{"compound": "Hf3TeS5", "space_group": "#157", "method": "r2SCAN+D3(BJ)", "D_calc [g/cm3]": 6.268, "average nearest-neighbour interatomic distance [angstrom]": 2.564, "lattice parameter a [angstrom]": 6.364, "c lattice constant [angstrom]": 6.220, "average nearest-neighbor distance at the 6-coordinate Hf site [angstrom]": 2.592}
{"compound": "Pd2Pt2Si", "space_group": "#65", "method": "r2SCAN", "D_calc [g/cm3]": 13.65, "average nearest-neighbour interatomic distance [angstrom]": 2.428, "lattice parameter a [angstrom]": 3.891, "b [angstrom]": 9.982, "c lattice constant [angstrom]": 3.952, "average nearest-neighbor distance at the 11-coordinate Pt site [angstrom]": 2.759}
{"compound": "BaPd5", "space_group": "#216", "method": "PBEsol", "D_calc [g/cm3]": 10.21, "average nearest-neighbour interatomic distance [angstrom]": 2.821, "lattice parameter a [angstrom]": 7.580, "average nearest-neighbor distance at the 16-coordinate Ba site [angstrom]": 3.179, "experiment": "BaPd5 (CaCu5 type, P6/mmm): density 9.66 g/cm³ (X-ray density, X-ray powder diffraction)"}
{"compound": "YSi3", "space_group": "#221", "method": "PBEsol", "D_calc [g/cm3]": 4.200, "average nearest-neighbour interatomic distance [angstrom]": 2.893, "lattice parameter a [angstrom]": 4.091, "average nearest-neighbor distance at the 12-coordinate Y site [angstrom]": 2.893}
{"compound": "GeClI", "space_group": "#62", "method": "r2SCAN+rVV10", "D_calc [g/cm3]": 4.313, "average nearest-neighbour interatomic distance [angstrom]": 2.502, "lattice parameter a [angstrom]": 8.563, "b [angstrom]": 4.090, "c lattice constant [angstrom]": 10.33, "average nearest-neighbor distance at the 5-coordinate Ge site [angstrom]": 2.805}
{"compound": "In3NAsSb", "space_group": "#8", "system": "Cm chemical order, 67% hetero-pairs", "method": "PBEsol", "D_calc [g/cm3]": 6.163, "average nearest-neighbour interatomic distance [angstrom]": 2.395, "lattice parameter a [angstrom]": 21.79, "b [angstrom]": 4.076, "c lattice constant [angstrom]": 7.123, "angle between the a and c axes of the conventional cell [degrees]": 109.0}
{"compound": "D024 HfPd3", "method": "PBEsol", "D_calc [g/cm3]": 13.35, "average nearest-neighbour interatomic distance [angstrom]": 2.777, "lattice parameter a [angstrom]": 5.588, "c lattice constant [angstrom]": 9.160, "average nearest-neighbor distance at the 12-coordinate Hf site [angstrom]": 2.801, "experiment": "a = 5.595, c = 9.192 Å (diffraction)"}
{"compound": "Pu2InSi", "space_group": "P4/mmm", "method": "PBEsol", "remark": "not the ground state", "D_calc [g/cm3]": 12.03, "average nearest-neighbour interatomic distance [angstrom]": 3.120, "lattice parameter a [angstrom]": 4.412, "c lattice constant [angstrom]": 4.476, "average nearest-neighbor distance at the 12-coordinate Si site [angstrom]": 3.135}
{"compound": "MnAl12", "space_group": "Im-3", "system": "-0.75% biaxial strain in the (001) plane", "method": "r2SCAN", "D_calc [g/cm3]": 3.131, "average nearest-neighbour interatomic distance [angstrom]": 2.632, "min. Mn–1NN distance [angstrom]": 2.628, "distance from Mn to its farthest first-shell neighbor [angstrom]": 2.640, "strain perpendicular to the (001) plane [%]": 0.386}
{"compound": "TaW2Mo5", "space_group": "#131", "method": "r2SCAN", "D_calc [g/cm3]": 13.39, "average nearest-neighbour interatomic distance [angstrom]": 2.737, "lattice parameter a [angstrom]": 6.341, "c lattice constant [angstrom]": 6.341}
{"compound": "TiFePb", "space_group": "#194", "method": "PBEsol", "remark": "not the ground state", "D_calc [g/cm3]": 10.66, "average nearest-neighbour interatomic distance [angstrom]": 2.652, "lattice parameter a [angstrom]": 4.498, "c lattice constant [angstrom]": 5.527, "average nearest-neighbor distance at the 11-coordinate Pb site [angstrom]": 2.815}
{"compound": "ordered SrTe0.75S0.25", "space_group": "#221", "system": "ε_[001] = +2%, uniaxial", "method": "PBEsol", "D_calc [g/cm3]": 4.596, "average nearest-neighbour interatomic distance [angstrom]": 3.234, "min. Te–1NN distance [angstrom]": 3.234, "distance from Te to its farthest first-shell neighbor [angstrom]": 3.305, "average Poisson strain [%]": -0.218}